First-principles data

With r²SCAN+rVV10, we obtain for calcium tin selenide (Ca5SnSe6) in C2/m (temperature: 300 K) a frequency below which heat is carried in 100 nm grains (50%) of 67 cm-1 and a frequency below which heat is carried in 100 nm grains (90%) of 140 cm-1.
With HSE06 with spin–orbit coupling, we obtain for electrons in RbLaW2O8 in C2/m (remark: The electrons are so heavy that they may hop rather than move in bands, which the calculation assumes) a Seebeck coefficient at 300 K (doping 1e+18 per cm³) of -739 μV/K, a Seebeck coefficient at 300 K (doping 1e+19 per cm³) of -541 μV/K, a Seebeck coefficient at 300 K (doping 1e+20 per cm³) of -342 μV/K and a Seebeck coefficient at 300 K (doping 1e+21 per cm³) of -133 μV/K.
Calculations on MgC2S2O6F6 in R-3 with r²SCAN and r²SCAN+rVV10 yield a static permittivity of 3.3.
Calculations on magnesium oxide (MgO) in Ibam with r2SCAN yield a rms displacement along one axis at 298 K (Mg) of 0.070 Å and a rms displacement along one axis at 298 K (O) of 0.071 Å.
With r2SCAN, we obtain for strontium platinum ruthenium oxide (Sr2PtRuO6) in C2/m a rms displacement along one axis at 0 K (Sr) of 0.041 Å, a rms displacement along one axis at 0 K (Pt) of 0.027 Å, a rms displacement along one axis at 0 K (Ru) of 0.031 Å and a rms displacement along one axis at 0 K (O) of 0.057 Å.
With r²SCAN+rVV10, we obtain for cesium lithium thorium telluride (Cs2Li2ThTe4) in C2/m a highest phonon frequency of 345 cm-1, a mean phonon frequency of 127 cm-1, a Debye temperature of the mean phonon frequency of 243 K, a widest phonon gap of 114 cm-1, a zero point energy of 23.6 meV/atom and an isochoric specific heat at 298 K of 0.210 J/(g K).
With r2SCAN, we obtain for CuBSe2 in C2/m (temperature: 300 K) a frequency below which heat is carried in 100 nm grains (50%) of 69 cm-1 and a frequency below which heat is carried in 100 nm grains (90%) of 166 cm-1.
Calculations on p-type carriers in AgP3S6 in P2/c with HSE06 with spin–orbit coupling yield a Seebeck coefficient at 300 K (doping 1e+18 per cm³) of 628 μV/K, a Seebeck coefficient at 300 K (doping 1e+19 per cm³) of 431 μV/K, a Seebeck coefficient at 300 K (doping 1e+20 per cm³) of 246 μV/K and a Seebeck coefficient at 300 K (doping 1e+21 per cm³) of 95 μV/K.
Calculations on zinc scandium oxide (ZnSc2O4) in Fd-3m with r2SCAN (remark: without LO-TO splitting) yield a top optical phonon of 633 cm-1.
Calculations on titanium boride (Ti5B6) in Cmmm with r2SCAN yield a rms displacement along one axis at 0 K (Ti) of 0.036 Å and a rms displacement along one axis at 0 K (B) of 0.053 Å.
With HSE06 with spin–orbit coupling, we obtain for p-type carriers in IrSbSe in Pca21 a Seebeck coefficient at 600 K (doping 1e+18 per cm³) of 694 μV/K, a Seebeck coefficient at 600 K (doping 1e+19 per cm³) of 496 μV/K, a Seebeck coefficient at 600 K (doping 1e+20 per cm³) of 301 μV/K and a Seebeck coefficient at 600 K (doping 1e+21 per cm³) of 123 μV/K.
Calculations on SrMo3O6(PO4)2 in P21/m with r²SCAN+U yield a volume of 13.2 Å³/atom. In experiments on it, the volume is 13.07 Å³/atom (diffraction).